Simulation summary

EAM (force field) gives WFe5Al4 (space group P4/mmm) an elastic tensor component C44 of 64.87 GPa, a Poisson's ratio (Voigt–Reuss–Hill average) of 0.293, a polycrystalline longitudinal sound velocity of 4.360 km s⁻¹, a polycrystalline shear wave velocity of 2.359 km s⁻¹ and a Debye temperature from elastic wave velocities of 328.4 K. MACE-MPA-0 (machine-learned potential) predicts that Fe5MnNi (space group R3m, No. 160) has an elastic tensor component C44 of 42.76 GPa and a Poisson's ratio (Voigt–Reuss–Hill average) of 0.307. Experiment gives KN3 (I4/mcm) a C44 of 8.8 GPa (ultrasonic). GGA-PBEsol gives tetragonal KN3 an elastic tensor component C44 of 9.87 GPa, a Poisson's ratio (Voigt–Reuss–Hill average) of 0.259, a polycrystalline longitudinal sound velocity of 4.404 km s⁻¹, a polycrystalline shear wave velocity of 2.512 km s⁻¹ and a Debye temperature from elastic wave velocities of 328.6 K. MACE-MPA-0 (machine-learned potential) predicts that AuLaO (space group R-3m, No. 166) has an elastic tensor component C44 of 38.35 GPa, a Poisson's ratio (Voigt–Reuss–Hill average) of 0.355, a polycrystalline longitudinal sound velocity of 3.602 km s⁻¹, a polycrystalline shear wave velocity of 1.707 km s⁻¹ and a Debye temperature from elastic wave velocities of 205.6 K.